Calculated properties

Task: estimate the HSE06 result for AgLaCu (P4/nmm) (lattice fixed to that of MgLaCu).
Answer: theoretical E_g 0.00 eV

Q: What does TASK give for SnHfO3 (R3m)?
A: The theoretical E_g is 4.20 eV.

Task: estimate the LDA result for Nb3In (Pm-3n) (-0.5% biaxial strain in the (110) plane).
Answer: theoretical E_g 0.00 eV
Experiment gives unstrained Nb3In (Pm-3n) a band gap of 0 eV (a metal, no gap).

Q: What does evGW0@r²SCAN give for La2OTeS (Ima2)?
A: The theoretical E_g is 1.74 eV.

Q: What does HSE06 give for La2SbO2 (I4/mmm)?
A: The theoretical E_g is 0.00 eV.
When La2SbO2 (anti-ThCr2Si2 type tetragonal, I4/mmm) is measured, the band gap is 0.17 eV (film, optical absorption).

Q: What does GW (G₀W₀@HSE06) give for zinc-blende ZnSe (+1.5% uniaxial strain parallel to [001])?
A: The theoretical E_g is 2.87 eV.
Experiment gives unstrained ZnSe (F-43m) a band gap of 2.6 eV (300 K).

Q: What does PBEsol give for BaHgBiH (P4/nmm)?
A: The theoretical E_g is 0.00 eV.

Q: What does HSE12 give for ordered TaSi0.5Ge0.5 (Cmmm)?
A: The theoretical E_g is 0.00 eV.

Task: estimate the B1WC result for In2SeBr2Cl2 (Fmmm).
Answer: theoretical E_g 2.09 eV

Task: estimate the HSE06 result for silicon dioxide (Cc) (under biaxial strain of +0.8% in the (010) plane).
Answer: theoretical E_g 7.48 eV
As measured, unstrained SiO2 (amorphous, fused silica) has a band gap of 9.0 eV (298 K).

Q: What does DSH give for AuRhS2 (R-3m)?
A: The theoretical E_g is 1.72 eV.

Task: estimate the PBEsol result for HfNb2VN4 (P3m1).
Answer: theoretical E_g 0.00 eV

Q: What does HSEsol give for NbNiCo4 (F-43m) (lattice fixed to that of NbIrCo4)?
A: The theoretical E_g is 0.00 eV.

Task: estimate the HISS+SOC result for tantalum(V) nitride (Cmcm).
Answer: theoretical E_g 2.87 eV

Q: What does LDA give for CaAl2C2 (P-3m1) (-3.6% biaxial strain in the (0001) plane, other dimensions held)?
A: The theoretical E_g is 0.69 eV.

Q: What does r2SCAN give for beta-CoGa (under biaxial strain of +3% in the (111) plane)?
A: The theoretical E_g is 0.00 eV.

Task: estimate the HSE06 result for Li3UO4 (I4/mmm) (+3% uniaxial strain parallel to [100]).
Answer: theoretical E_g 3.45 eV

Q: What does HSE06 give for SrCaSi4 (P-3m1)?
A: The theoretical E_g is 0.00 eV.

Task: estimate the HISS result for LiCo2Si (Fm-3m).
Answer: theoretical E_g 0.00 eV

Task: estimate the TASK result for ordered Mg0.5Zn0.5O (P3m1) (4:4 superlattice).
Answer: theoretical E_g 2.67 eV
Experimentally, Mg0.5Zn0.5O (alloy, P63mc) has a band gap of 4.5 eV (film).

Task: estimate the r²SCAN+SOC result for Nb3TiCN2 (Imm2).
Answer: theoretical E_g 0.00 eV

Q: What does PBE0 give for In3AlN4 (P-43m)?
A: The theoretical E_g is 2.17 eV.

Task: estimate the revPBE0+SOC result for InGa6As7 (R3m).
Answer: theoretical E_g 1.44 eV

Q: What does PBEsol give for Gd2MnCo2 (Immm) (remark: not the ground state)?
A: The theoretical E_g is 0.00 eV.